Simulation summary

ZrVS3Se (Pm, no. 6)
functional: r2SCAN+rVV10
net spin moment: 0.17 Bohr magnetons per atom

Hg2SiTe4 (C2, no. 5)
functional: M06-SX
calculated VBM–CBM gap: 1.40 eV

V3NbRu2 (P4/mmm), on the lattice of V3NbFe2
functional: SCAN+rVV10
DOS within ~0.2 eV of E_F: 0.894 states/eV per atom

SiC2N4 (Pn-3m), +2% biaxial strain in the (001) plane
functional: vdW-DF2
E_strain: -0.926 meV per atom
half-trace of the in-plane stress tensor (compression negative): -0.398 GPa

Mg2Cu3ZnO6 (Pm, no. 6)
functional: rev-vdW-DF2
remark: doubtful: a missing or small moment may come from starting with too little spin, or none
DOS within ~0.4 eV of E_F: 0.287 states/eV per atom

Ga3AlBN5 (R3m, no. 160)
functional: r2SCAN+SOC
formation energy per atom: -0.74 eV atom⁻¹

YScCTe (P63mc), on the lattice of YScCSe
functional: r2SCAN
compression modulus: 147 GPa

Ni13Co2 (C2/m)
functional: PBEsol
formation energy per atom: -0.01 eV atom⁻¹

TiNb15 (Pm-3m, no. 221)
functional: PET-OMAD-S (machine-learned potential)
compression modulus: 143 GPa

Mg2SSe (P3m1)
functional: GW (G0W0 from PBE)
calculated minimum direct band gap: 4.467 eV

Ca2Zn6SiGe (Amm2)
functional: PBEsol
formation energy per atom: -0.34 eV atom⁻¹

Ge4SSe3 (Pm, no. 6), uniaxial strain ∥ [010]: -2%
functional: rev-vdW-DF2
hole effective mass m_h* harmonically averaged over directions: 0.357 m_e
E_strain: 1.522 meV per atom
σ_uniaxial (tensile > 0): -1.083 GPa

C10H14O4Pt (P-1), at 4 GPa
functional: DD-RSH-CAM
calculated minimum direct band gap: 5.071 eV

Ag2CdSiS2Se2 (C2, no. 5)
functional: TASK
strong-absorption onset (α = 10 μm⁻¹): 3.469 eV
optical reflectivity at a wavelength of 589 nm: 18.38 %
589 nm refractive index: 2.501
extinction coefficient k at 589 nm: 0.024
193 nm refractive index: 2.094
extinction coefficient k at 193 nm: 1.310

monoclinic AlNbO4 (C2/m), +1.6% uniaxial strain along [010], other dimensions held
functional: PBEsol
E_strain: 2.842 meV per atom
σ_uniaxial (tensile > 0): 5.244 GPa

Mg2Pb3S3Se2 (Imm2, no. 44), (001) biaxial strain, ε = -1%
functional: PBEsol
volume: 23.4 A^3/atom

Mn3AuN (P-4m2, no. 115)
functional: HSE06
maximum atom-resolved spin moment: 3.889 Bohr magnetons

Fe2In3 (P-3m1), -1% biaxial strain in the (0001) plane
functional: WC
DOS within ~0.2 eV of E_F: 0.468 states/eV per atom
spin polarisation near the Fermi level: -44.61 %
maximum atom-resolved spin moment: 2.268 Bohr magnetons
E_strain: 2.550 meV per atom
half-trace of the in-plane stress tensor (compression negative): -2.215 GPa

CsCuO (I4/mmm, no. 139)
functional: r2SCAN
C33: 51.59 GPa
C44: 5.04 GPa
Poisson's ratio ν_H in the Hill approximation: 0.344
aggregate compressional wave velocity V_P: 2.895 km/s
speed of sound (shear waves, polycrystal): 1.413 km/s
Θ_D (elastic): 162.8 K

Ti2P (Pnma, no. 62)
functional: MS0
DOS within ~0.4 eV of E_F: 0.726 states/eV per atom

CoRh3Sb4P4 (P1)
functional: MACE-MPA-0 (machine-learned potential)
lowest zone-center optical phonon frequency (negative if imaginary): 77.10 1/cm

LuNb2Al4 (I4/mmm, no. 139), (001) biaxial strain, ε = +1%
functional: r2SCAN
DOS within ~0.2 eV of E_F: 0.449 states/eV per atom
E_strain: 3.092 meV per atom
half-trace of the in-plane stress tensor (compression negative): 2.555 GPa

LaTiNO2 (I2_12_12_1, no. 24), (001) biaxial strain, ε = +1%
functional: r2SCAN
effective mass of electrons: 1.01 m_e

C3H9ClSi (P2_1/m, no. 11), at p = 0.5 GPa
functional: PET-OMat-S+D3(BJ) (machine-learned potential)
volume: 10.3 A^3/atom
experimental value: C3H9ClSi (P21/m) at ambient pressure: volume 11.72 Å³/atom (157 K, diffraction)

ZrMnIr (Imma, no. 74), +1.5% biaxial (001) strain at constant perpendicular cell length
functional: r2SCAN
DOS within ~0.2 eV of E_F: 0.848 states/eV per atom
maximum atom-resolved spin moment: 3.148 Bohr magnetons

Hf2ReS3Se3 (Cm, no. 8)
functional: HSE06+D3(BJ)
calculated VBM–CBM gap: 0.00 eV

Ti5Ga2N3 (R-3m, no. 166), at p = 2 GPa
functional: WC
DOS within ~0.2 eV of E_F: 0.514 states/eV per atom

NbTe3 (P2_1/m, no. 11)
functional: rev-vdW-DF2
volume: 27.1 A^3/atom

VSn4 (I-42m, no. 121)
functional: LDA
remark: doubtful: it includes the strain energy of another functional's geometry
formation energy per atom: 0.01 eV atom⁻¹

Ta4CrC4 (I4/m), on the lattice of Ta4NbC4
functional: r2SCAN
net spin moment: 0.29 Bohr magnetons per atom

Zr3S4Te2 (P3m1, no. 156), at p = 6 GPa
functional: r2SCAN+D3(BJ)
ΔV/V: -11.73 %

Fe3CoPtNi7 (Pmmm)
functional: SevenNet-0 (machine-learned potential)
compression modulus: 181 GPa